| formula | symmetry | case | observed | functional | result |
|---|---|---|---|---|---|
| zinc tetraphosphide | P4₁2₁2 | - | - | r2SCAN, averaged at 300 K | average hole effective mass 1.03 mₑ |
| Li₂Cd₂In | R-3m | - | - | r2SCAN | calculated band gap 0.00 eV |
| Sr₂PtH₄ | I4/mmm | temperature: 600, bands: hse06, carriers: electrons, doping: 20 | - | strained cells' stresses (r2SCAN) | longitudinal elastic stiffness given to AMSET 79 GPa |
| ScRhPd2H2 | C2 | - | - | r2SCAN | atomic volume 11.1 Å3/atom |
| Ho2ZnTiO6 | P21/c | - | - | PBEsol, of the electrons alone, at long wavelengths | refractive index 2.327; birefringence δ 0.057 |
| BaPtIn₂ | Cmcm | - | - | PBE | crystallographic density D_x 8.47 g/cm3; formation energy ΔE_cp relative to the most competing phases -36 meV per atom; cohesion energy 3.66 eV per atom; N(E_F) 0.45 per eV per atom |
| calcium iodide | P-3m1 | - | - | r2SCAN | average electron effective mass 0.77 mₑ |
| 2H-gallium(III) phosphide | - | - | GaP (P63mc): band gap 2.19 eV (nanostructure, film, 10 K, photoluminescence excitation) | HSE06 | calculated band gap 2.17 eV |
| magnesium indium selenide | P2₁/m | - | - | r2SCAN | clamped-ion permittivity ε_∞ computed with the r2SCAN functional 6.37 |
| BaPd₂Al₂ | I4/mmm | - | - | r2SCAN | solar-weighted absorptance of a planar surface 31 %; plasmonic FOM (−Re ε/Im ε) at 633 nm 1.25; reflectance at 633 nm 73 %; visible light transmission (VLT) at 10 nm film thickness 51 %; reflectance difference between polarizations at 633 nm 8 points; principal plasma energy ratio ħω_p,mid/ħω_p,max 1 |
| Ca₄BiAsI₂ | R-3m | - | - | r2SCAN+rVV10 | net magnetic moment μ 0.00 μB per atom |
| CsY₃Zn₄Se₂ | R-3m | - | - | r2SCAN | calculated band gap 0.00 eV |
| La₂NiIrSi₆ | P4mm | - | - | r2SCAN+rVV10 | formation energy per atom -0.79 eV per atom |
| γ-copper iodide | - | - | - | r2SCAN+rVV10 | net magnetic moment μ 0.00 μB per atom |
| Ti₆CoPb₂ | P-62m | - | - | r2SCAN | crystallographic density D_x 7.73 g/cm3; formation energy ΔE_cp relative to the most competing phases 28 meV per atom; cohesion energy 4.44 eV per atom; N(E_F) 0.64 per eV per atom |
| Li₂TlBO₃ | Pmmn | - | - | r2SCAN | m*_DOS,e 1.39 mₑ; electron effective mass in the lightest direction 0.23 mₑ; heaviest principal electron mass 2.49 mₑ; energy separation to the next conduction band at the CBM 0.00 eV; DOS effective mass m_d* for holes 1.31 mₑ; effective hole mass m_h* along the direction of smallest mass 0.33 mₑ |
| LiYRuH₆ | F-43m | - | - | r2SCAN | formation energy per atom -0.62 eV per atom |
| YNiSb | F-43m | - | volume 20.96 Å³/atom (diffraction) | r2SCAN+rVV10 | atomic volume 20.9 Å3/atom |
| TaCN3 | R-3c | - | - | HSE06, of the electrons alone, at long wavelengths | birefringence δ 0.299; refractive index 3.091 |
| Rb₅K₇Se₆ | Amm2 | - | - | r2SCAN+rVV10 | formation energy per atom -1.24 eV per atom |
| LaRh4Al6 | P-6m2 | - | - | PBEsol with the coupling to phonons | γ 16.03 mJ/(mol K²) |
| Rh3Tl2S2 | R-3m | - | - | r2SCAN | resistivity ρ at 300 K 91.9 uOhm cm |
| Au2ZrAl | Fm-3m | - | - | r2SCAN, from the optical spectrum | ħω_p (Drude) 5.49 eV |
| SrMgGe | Pnma | - | - | r2SCAN | atomic volume 25.8 Å3/atom |